Ba2Y2CuPtO8 (Pnma): theory against experiment

Volume
- calculated, DFT-r2SCAN: 13.85 Å³/atom
- calculated, r2SCAN+U: 13.86 Å³/atom
- expt.: 13.83 Å³/atom (diffraction)